HSE06 gives cubic barium zirconium oxide (Pm3̄m, no. 221) a calculated smallest direct band-gap energy Eg,dir of 4.98 eV. In experiments on BaZrO3 (Pm-3m), the smallest direct gap is 5.3 eV (cubic perovskite, Γ-Γ).
r²SCAN+rVV10 predicts that guanajuatite (dibismuth triselenide) has a net magnetization of 0.0 μ_B/atom.
r²SCAN predicts that Y₆CN₂ (C2/m, no. 12) has an enthalpy of formation of -1.0 eV/atom.
anisotropic Eliashberg theory in r²SCAN gives Ga₃ZnZr₄ (Pmm2, no. 25) a Tc within anisotropic Migdal-Eliashberg theory at the r2SCAN level of 0.3 K.
PBEsol predicts that Heusler InHfAu₂ has a G of 29 GPa and a modulus of elasticity of 82 GPa.
r²SCAN+U gives the (001) surface of Fe₂O₉S₂ (Cmce, no. 64) a surface energy σ of 0.6 J m-2.
Boltzmann equation in r²SCAN, with Ta's mass set to 92.9 predicts that BaTa₂O₆ (barium metatantalate) (Cmcm, no. 63) (temperature: 300, mass of: Ta, mass: 92.9) has a coherence fraction κC/(κP + κC) at 300 K from r2SCAN BTE calculations with one element's mass modified of 30.75 %, a r2SCAN BTE 4ph share of heat-carrying phonon scattering at T = 300 K with mass substitution on one element of 9.6 %, a phonon MFP at 50% κL accumulation at 300 K from the r2SCAN BTE with the atomic mass of one element modified of 5.0 nm, a κph,a (300 K, r2SCAN BTE, modified mass for one atomic species) of 4.83 W/(m K), a b-axis lattice thermal conductivity at 300 K (BTE, r2SCAN) with the atomic mass of one element changed of 1.74 W/(m K) and a lattice thermal conductivity along the c axis at 300 K (BTE, r2SCAN, one element's mass modified) of 1.70 W/(m K).
HSE06 predicts that AgInW2O8 (P2/c) has a calculated Eg of 3.8 eV. Measurements on AgInW2O8 (P2/c) find a band gap of 3.12 eV (nanostructure, UV-vis diffuse reflectance).